| compound | space group | case | method | calculated band gap [eV] | measured |
|---|---|---|---|---|---|
| HfWS2Te2 | P3m1, No. 156 | - | HISS+SOC | 0.00 | - |
| Ce4Mn4SiGe3 | I4mm, No. 107 | P = 5 GPa | DFT-HSE06 | 0.00 | - |
| β-HgS | F-43m | +1% biaxial strain in the (001) plane | optPBE-vdW | 0.00 | HgS (F-43m): optical gap = 0.54 eV (film, absorption edge from transmission and reflection) |
| Hf3MoRu2 | P4/mmm, No. 123 | - | SCAN | 0.00 | - |